{"formula": "HfZr3Si4", "sg": "Pm", "xc": "MACE-MPA-0 (machine-learned potential)", "lowest optical phonon at the zone centre (negative if imaginary) [cm⁻¹]": 86.25}
{"formula": "SnSiO4", "sg": "P21", "case": "+2.4% uniaxial strain parallel to [100]", "xc": "r²SCAN", "hole mass (harmonic mean over directions) [m_e]": 4.474, "energy relative to the unstrained cell [meV/atom]": 0.484, "uniaxial stress, positive in tension [GPa]": 0.716}
{"formula": "Mo4S5SeTe2", "sg": "Cm", "case": "biaxial ε∥ = +1.5%, (100) plane", "xc": "rev-vdW-DF2", "lattice constant a [Å]": 26.59, "lattice constant b [Å]": 3.328, "lattice constant c [Å]": 5.729, "density [g/cm³]": 5.874, "mean distance to the nearest neighbour [Å]": 2.482, "shortest distance from Mo to its first shell of neighbours [Å]": 2.397}
{"formula": "antiperovskite Mn3AlC", "case": "constrained to the Mn3GaC lattice", "xc": "WC", "density of states within about 0.2 eV of the Fermi level [states/eV per atom]": 0.722, "spin polarisation near the Fermi level [%]": -37.14, "largest spin moment on one atom [μB]": 1.242, "experiment": "unstrained Mn3AlC (perovskite type, Pm-3m): ordered moment 1.25 μB (for Mn)"}
{"formula": "LaLuO3", "sg": "P3m1", "case": "+2% biaxial strain in the (0001) plane", "xc": "WC", "energy relative to the unstrained cell [meV/atom]": 8.959, "mean in-plane stress, positive in tension [GPa]": 5.020}
{"formula": "wurtzite AlSb", "case": "-0.75% uniaxial strain parallel to [0001]", "xc": "RPBE+D3", "remark": "without LO-TO splitting", "top optical phonon [cm-1]": 324, "experiment": "unstrained AlSb (F-43m): highest zone-centre phonon 319 cm⁻¹ (infrared reststrahlen reflectivity)"}
{"formula": "HgZnTe2", "sg": "R3m", "xc": "MS2", "remark": "doubtful: the gap is so narrow that the bands may be crossed or inverted", "calculated band gap [eV]": 0.11}
{"formula": "wurtzite AlN", "sg": "P63mc", "xc": "GGA-PBE", "calculated band gap [eV]": 4.01, "experiment": "band gap 6.2 eV (wurtzite, 298 K)"}
{"formula": "Hf3Zr4Ge", "sg": "Pmm2", "xc": "MACE-MPA-0 (machine-learned potential)", "lowest optical phonon at the zone centre (negative if imaginary) [cm⁻¹]": 29.94}
{"formula": "Ge3Sb2S3Te3", "sg": "Cm", "case": "biaxial ε∥ = +1.5%, (100) plane", "xc": "PBE0@PBE", "calculated smallest direct gap [eV]": 1.518}
{"formula": "PbGe", "sg": "P63mc", "xc": "SevenNet-l3i5 (machine-learned potential)", "shear modulus (Hill average) [GPa]": 4.13, "Young's modulus (Hill average) [GPa]": 11.91, "elastic constant C11 [GPa]": 39.66, "elastic constant C12 [GPa]": 30.07, "elastic constant C13 [GPa]": 31.43, "elastic constant C33 [GPa]": 36.30}
{"formula": "GeCo", "sg": "Pm-3m", "case": "ferromagnetic (111) sheets with alternating magnetization", "xc": "GGA-PBE", "net moment [μB/atom]": 0.00}
{"formula": "rutile TiO2", "sg": "P42/mnm", "case": "+2% uniaxial strain parallel to [001]", "xc": "revPBE", "calculated smallest direct gap [eV]": 1.833, "experiment": "unstrained TiO2 (rutile, P42/mnm): smallest direct gap 3.2 eV"}
{"formula": "TaAs", "sg": "P-6m2", "xc": "GGA-PBE", "lattice constant a [Å]": 3.417, "lattice constant c [Å]": 3.486, "density [g/cm³]": 12.05, "mean distance to the nearest neighbour [Å]": 2.632, "shortest distance from Ta to its first shell of neighbours [Å]": 2.632, "longest distance from Ta to its first shell of neighbours [Å]": 2.632}
{"formula": "NiWO4", "sg": "Cmmm", "case": "ferromagnetic (001) sheets with alternating magnetization", "xc": "rev-vdW-DF2", "density [g/cm³]": 8.033, "mean distance to the nearest neighbour [Å]": 1.936}
{"formula": "CoTiNi2Ge4", "sg": "Pm", "case": "biaxial ε∥ = +1%, (100) plane", "xc": "GGA-PBEsol", "lattice constant a [Å]": 5.387, "lattice constant b [Å]": 3.619, "lattice constant c [Å]": 5.793, "density [g/cm³]": 7.570, "mean distance to the nearest neighbour [Å]": 2.381, "shortest distance from Co to its first shell of neighbours [Å]": 2.342}
{"formula": "ZrTiO4", "sg": "C2/m", "case": "biaxial ε∥ = +0.75%, (010) plane", "xc": "r²SCAN", "energy relative to the unstrained cell [meV/atom]": 1.563, "mean in-plane stress, positive in tension [GPa]": 2.465}
{"formula": "Al2SeS", "sg": "R3m", "xc": "r2SCANh", "calculated band gap [eV]": 2.11}
{"formula": "TaO2", "sg": "P42/mnm", "case": "constrained to the HfO2 lattice", "xc": "GGA-PBEsol", "density of states within about 0.2 eV of the Fermi level [states/eV per atom]": 0.680}
{"formula": "CdCl2-type CoCl2", "xc": "vdW-DF-C09", "remark": "without LO-TO splitting", "top optical phonon [cm-1]": 273}
{"formula": "AuHg3", "sg": "Pm-3m", "xc": "PBE+D3(BJ)", "energy of formation [eV/atom]": 0.12}
{"formula": "WMoRu6", "sg": "P-6m2", "case": "biaxial ε∥ = -2%, (0001) plane", "xc": "GGA-PBEsol", "density of states within about 0.2 eV of the Fermi level [states/eV per atom]": 0.979, "energy relative to the unstrained cell [meV/atom]": 25.23, "mean in-plane stress, positive in tension [GPa]": -14.74}
{"formula": "B2NP", "sg": "R3m", "xc": "GGA-PBE", "calculated smallest direct gap [eV]": 1.351}
{"formula": "GaAlSb2", "sg": "P3m1", "case": "+1.5% uniaxial strain parallel to [1-100]", "xc": "DFT-LDA", "lowest optical phonon at the zone centre (negative if imaginary) [cm⁻¹]": 39.67}